DFT results

PBEsol run on NaAuTe (space group P6₃/mmc, No. 194), I replacing Te (ITe), 1 out of 8 finished: lattice constant a = 4.643 Å, lattice constant c = 8.440 Å, mean distance from the doped site to its 3 nearest neighbours = 3.245 Å, change in volume per atom = 1.018 %
PBE run on RbCuHfN₂ (space group P-4m2, No. 115), Ag replacing Cu (AgCu), 1 out of 6 finished: lattice constant a = 3.803 Å, lattice constant c = 6.627 Å, mean distance from the doped site to its 4 nearest neighbours = 2.266 Å, change in volume per atom = 1.775 %
LDA run on Na₂Zn₃Te₄ (space group P-43m, No. 215) finished: lattice constant a = 6.322 Å
r²SCAN run on AgTaS₃ (space group Cmcm, No. 63) finished: lattice constant a = 3.387 Å, lattice constant b = 14.14 Å, lattice constant c = 7.782 Å; vs lab value: a = 3.376, b = 14.061, c = 7.749 Å (diffraction, on the paper's own axes)
PBEsol run on La₃YO₆ (space group Pm, No. 6) finished: lattice constant a = 5.970 Å, lattice constant b = 3.854 Å, lattice constant c = 6.655 Å, density = 6.525 g/cm³, mean distance to the nearest neighbour = 2.330 Å, β of the conventional cell = 90.18 °
PBE run on ZrTaC2 (space group P4/mmm), under -1.6% of biaxial strain in the (001) plane finished: lattice constant a = 3.193 Å, lattice constant c = 4.597 Å
PBEsol run on manganese selenide (MnSe) (space group C2/m, No. 12), with +2% equibiaxial strain applied parallel to (11-20) finished: lattice constant a = 6.596 Å, lattice constant b = 3.695 Å, lattice constant c = 3.813 Å
r2SCAN+D3(BJ) run on paraelectric SbSI (space group Pnma) finished: lattice constant a = 8.639 Å, lattice constant b = 4.081 Å, lattice constant c = 10.25 Å; vs lab value: a = 8.49, b = 4.16, c = 10.1 Å (diffraction, on the paper's own axes)
r2SCAN+D3(BJ) run on alpha-tin monoxide finished: lattice constant a = 3.800 Å, lattice constant c = 4.769 Å, density = 6.497 g/cm³, mean distance to the nearest neighbour = 2.221 Å, mean spacing of the layers = 4.769 Å; vs lab value: a = 3.81 Å (tP4), density 6.446 g/cm³ (tetragonal, 273 K)
PBE run on Mg5Zn2O7 (space group C2/m), Cu substituting for Mg (site 1 of 3), 10% Cu finished: lattice constant a = 10.04 Å, lattice constant b = 3.039 Å, lattice constant c = 9.030 Å, mean distance from the doped site to its 6 nearest neighbours = 2.166 Å, change in volume per atom = 0.348 %
PBEsol run on Al5GaN6 (space group P31m), Cd substituting for Al (site 2 of 2), 20% Cd finished: lattice constant a = 5.534 Å, lattice constant c = 5.170 Å, mean distance from the doped site to its 4 nearest neighbours = 2.221 Å, change in volume per atom = 7.510 %
PBEsol run on Si₈C₅Ge₃ (space group P-4, No. 81), B replacing C (BC) (site 4 of 4), 1 out of 10 finished: lattice constant a = 4.830 Å, lattice constant c = 9.511 Å, mean distance from the doped site to its 4 nearest neighbours = 2.068 Å, change in volume per atom = 1.176 %
PBE+D3(BJ) run on diindium pentatelluride (In₂Te₅) (space group Cmc2₁, No. 36) finished: lattice constant a = 4.308 Å, lattice constant b = 16.24 Å, lattice constant c = 13.28 Å
PBEsol run on InGa2N2Sb (space group Cm) finished: lattice constant a = 6.167 Å, lattice constant b = 12.18 Å, lattice constant c = 3.174 Å
r2SCAN+rVV10 run on Bi₃SbSeTe₅ (space group P1, No. 1) finished: lattice constant a = 4.329 Å, lattice constant b = 7.492 Å, lattice constant c = 10.63 Å
PBE+D3(BJ) run on α-magnesium chloride (space group R-3m, No. 166), Se replacing Cl (SeCl), +2% equibiaxial strain parallel to (0001), Se doping level 3.12% finished: lattice constant a = 3.689 Å, lattice constant c = 17.32 Å, mean distance from the doped site to its 3 nearest neighbours = 2.614 Å, change in volume per atom = -0.117 %
r²SCAN run on GaAlO₃ (space group R32, No. 155), F replacing O (FO) (site 2 of 2), F doping level: 16.7% finished: lattice constant a = 5.068 Å, lattice constant c = 13.52 Å, mean distance from the doped site to its 4 nearest neighbours = 2.188 Å, change in volume per atom = 8.992 %
PBEsol run on LiCo2O4 (space group Imma) finished: lattice constant a = 5.555 Å, lattice constant b = 5.659 Å, lattice constant c = 7.990 Å
r²SCAN run on Sn₂Sb₂Te₅ (space group Cm, No. 8), Se replacing Te (SeTe) (site 3 of 5), 1 out of 20 finished: lattice constant a = 13.88 Å, lattice constant b = 6.224 Å, lattice constant c = 9.848 Å, mean distance from the doped site to its 5 nearest neighbours = 3.043 Å, change in volume per atom = -0.672 %
PBEsol run on AgCuMn2Sb2 (space group P-4m2), Se substituting for Sb, 1 in 8 finished: lattice constant a = 3.899 Å, lattice constant c = 6.886 Å, mean distance from the doped site to its 9 nearest neighbours = 2.840 Å, change in volume per atom = -0.932 %
PBE run on ZrSiC₂ (space group R3m, No. 160) finished: lattice constant a = 3.315 Å, lattice constant c = 16.96 Å
PBE+D3(BJ) run on MoReS₂Se₂ (space group Cm, No. 8) finished: lattice constant a = 12.55 Å, lattice constant b = 3.170 Å, lattice constant c = 5.553 Å, density = 7.670 g/cm³, mean distance to the nearest neighbour = 2.426 Å, β of the conventional cell = 98.63 °
LDA run on Fe₃CoNi₈ (space group P2/m, No. 10) finished: lattice constant a = 4.880 Å, lattice constant b = 3.433 Å, lattice constant c = 7.693 Å
PBEsol run on Nb₃Te₄ (space group P6₃/m, No. 176) finished: lattice constant a = 10.66 Å, lattice constant c = 3.606 Å, density = 7.389 g/cm³, mean distance to the nearest neighbour = 2.793 Å, shortest distance between two atoms = 2.781 Å; vs lab value: a = 10.671, c = 3.647 Å (X-ray powder diffraction)